r2SCAN gives CaNi₂Sn₂ [P4/nmm] a volume of 20 Å3/atom.

r2SCAN gives CaY₂ZrAs₄ [P2/m] a volume of 24 Å3/atom.

r2SCAN+rVV10 predicts that BaSrMnTe3 [Pnma] has a volume of 35 Å3/atom.

r2SCAN predicts that HoCuSb₂ [P4/nmm] has a volume of 22 Å3/atom.

r2SCAN gives Mn₂GeTe₂F₂ [P4̄m2] a volume of 20 Å3/atom.

r2SCAN predicts that ZrAuZn₃ [P2₁/m] has a volume of 16 Å3/atom.

r2SCAN+rVV10 gives CrSCl [Pmmn] a volume of 20 Å3/atom.

r2SCAN gives Hf5NbIn2 [I4/mmm] a volume of 22 Å3/atom.

r2SCAN predicts that SmRu₂P₂ [I4/mmm] has a volume of 16 Å3/atom.

r2SCAN gives Ti₆WCo₅ [Immm] a volume of 14 Å3/atom.

r2SCAN+rVV10 gives RaHoAgS3 [C2/m] a volume of 25 Å3/atom.

r2SCAN predicts that Ag₂In₂SnS₆ [C2/m] has a volume of 22 Å3/atom.

r2SCAN gives La₂MgPd₄Sb₃ [P4̄m2] a volume of 22 Å3/atom.

r2SCAN gives Ca₂Al₃Sn [R3̄m] a volume of 23 Å3/atom.

r2SCAN gives Sc₄MnPt₅ [P4/mmm] a volume of 17 Å3/atom.

r2SCAN gives Ta₃MnFe₂ [Cmmm] a volume of 14 Å3/atom.

r2SCAN+rVV10 gives Nd₃S₂Cl₅ [P2₁/c] a volume of 25 Å3/atom.

r2SCAN predicts that Nb₆MnIn [Pm3̄] has a volume of 18 Å3/atom.

r2SCAN predicts that SrPdCuSi₂ [I4̄m2] has a volume of 18 Å3/atom.

r2SCAN predicts that La₂Pt₆AlB [I4mm] has a volume of 18 Å3/atom.

r2SCAN gives Th(AsO4)Cl [C2/m] a volume of 17 Å3/atom.

Experiment gives Ca2Ta2O7 (Fd-3m) a volume of 12.67 Å³/atom (diffraction). r2SCAN predicts that Ca₂Ta₂O₇ [Cmcm] has a volume of 13 Å3/atom.

r2SCAN gives CaMg₄In₂ [P4₂/mnm] a volume of 25 Å3/atom.

r2SCAN predicts that Ir2Cd3H12 [P1] has a volume of 10 Å3/atom.

r2SCAN gives Hf₃SiC [Cmcm] a volume of 16 Å3/atom.

r2SCAN predicts that Ca₃Pd₂In₉ [Immm] has a volume of 24 Å3/atom.

r2SCAN+rVV10 predicts that Ag2PbAuBr8 [P2/m] has a volume of 30 Å3/atom.

r2SCAN+rVV10 predicts that RhF₆ [Pnma] has a volume of 13 Å3/atom.

r2SCAN gives ScTi₂Al₄ [I4/mmm] a volume of 18 Å3/atom.

r2SCAN gives SrAg₁₀Ga₂ [Fmmm] a volume of 19 Å3/atom.

r2SCAN predicts that Cr₂Rh₃Ir₃ [Pm] has a volume of 14 Å3/atom.

r2SCAN+U gives RbCeCu₂F₈ [I422] a volume of 15 Å3/atom.